Simulation summary

S₂Sb₂Te (R3̄m, rhombohedral) was studied in LDA, where its calculated bandgap equals 0.71 eV.
BaO₆Pd₂Ra₃ (C2, monoclinic) was studied in HSE06, where its calculated bandgap equals 1.54 eV.
Al₂GaInN₄ (Amm2, orthorhombic) (-1.5% isotropic strain within the (001) plane) was studied in PBEsol, where its calculated bandgap equals 1.63 eV.
Within PBEsol, GaO (gallium monoxide) (Immm, orthorhombic) is found to have a calculated bandgap of 1.78 eV.
Within optB88-vdW, AuC₂Rb (P4₂/mmc, tetragonal) is found to have a calculated bandgap of 2.00 eV.
Within HSE06, CdSSeZn (R3m, rhombohedral) (-1.5% axial strain in the [0001] direction) is found to have a calculated bandgap of 1.72 eV. Experimentally, Cd0.5Zn0.5S0.5Se0.5 (wurtzite, P63mc) has a band gap of 2.43 eV (film, 300 K, optical transmission).
HfMgO₆ScY (R3, rhombohedral) was studied in DD-r2SCANH, where its calculated bandgap equals 7.45 eV.
AgAu₂Cu (P4/mmm, tetragonal) was studied in r2SCAN+D3(BJ), where its calculated bandgap equals 0.00 eV.
Within AM05, WZ aluminum arsenide (+2.4% axial strain in the [0001] direction) is found to have a calculated bandgap of 1.49 eV. Experiment gives unstrained AlAs (zinc blende, F-43m) a band gap of 2.1 eV (photoresponse of surface barrier contact).
Within r2SCAN, AlInO₃ (R32, rhombohedral) is found to have a calculated bandgap of 3.25 eV.
Zn2Hg4STe5 (P3m1) was studied in PBEsol, where its calculated bandgap equals 0.00 eV.
Within HSE06, Al₂As₃Ga₂Sb (Fmm2, orthorhombic) is found to have a calculated bandgap of 1.33 eV.
Within rMGGAC, MgGeN2 (P3m1) (-3% uniaxial strain along [0001], other dimensions held) (remark: doubtful: the run may have ended in a false, metastable or unconverged electronic or spin state) is found to have a calculated bandgap of 1.01 eV. Experimentally, MgGeN2 (Pna21) has a band gap of 4.28 eV (film, optical transmittance).
ZnSiN₂ (zinc silicon nitride) (R3̄m, rhombohedral) (+1% axial strain in the [0001] direction) was studied in DD-r2SCANH, where its calculated bandgap equals 3.99 eV.
Within HSE06, Ag₂In₂Se₅TeZn₂ (P1, triclinic) is found to have a calculated bandgap of 0.97 eV.
cubic boron phosphide was studied in LDA, where its calculated bandgap equals 1.15 eV. Measurements on BP (F-43m) find a band gap of 2.0 eV (300 K).